{"compound": "TaTi3C4", "space_group": "Pm-3m, no. 221", "method": "r²SCAN", "calculated energy band gap [eV]": 0.00}
{"compound": "diiron trisulfide", "space_group": "P-31c, no. 163", "method": "HSE", "calculated energy band gap [eV]": 0.00}
{"compound": "FeAl", "space_group": "Pm-3m", "system": "-1% uniaxial strain along [110]", "method": "HISS", "calculated energy band gap [eV]": 0.00, "observed": "unstrained FeAl (Pm-3m): band gap = 0 eV (metallic, no gap)"}
{"compound": "YAgSe2", "space_group": "P-421m, no. 113", "method": "HSE", "calculated energy band gap [eV]": 1.88}
{"compound": "FePd4Ni4", "space_group": "I4/mmm, no. 139", "system": "+1.5% (110) biaxial strain", "method": "PBEsol+DMFT", "calculated energy band gap [eV]": 0.00}
{"compound": "AlBiO3", "space_group": "C2/m, no. 12", "method": "GGA-PBEsol", "calculated energy band gap [eV]": 2.35}
{"compound": "Cd2HgMg2S4Se", "space_group": "C2, no. 5", "system": "ordered C2 structure with 61% unlike-atom pairs", "method": "r²SCAN", "calculated energy band gap [eV]": 0.15}
{"compound": "Rh7Au2", "space_group": "P-31m", "method": "HSE12s", "calculated energy band gap [eV]": 0.00}
{"compound": "Hf5Al2N3", "space_group": "R-3m, no. 166", "system": "uniaxial [11-20] strain of -0.5%", "method": "HSE", "calculated energy band gap [eV]": 0.00}
{"compound": "Cu4Hg2SnGeS8", "space_group": "Amm2, no. 38", "method": "HSE", "calculated energy band gap [eV]": 0.93}
{"compound": "GaAl4BP6", "space_group": "P3m1, no. 156", "method": "HSEsol", "calculated energy band gap [eV]": 1.69}
{"compound": "Rh4Ru", "space_group": "R-3m, no. 166", "method": "BEEF-vdW", "calculated energy band gap [eV]": 0.00}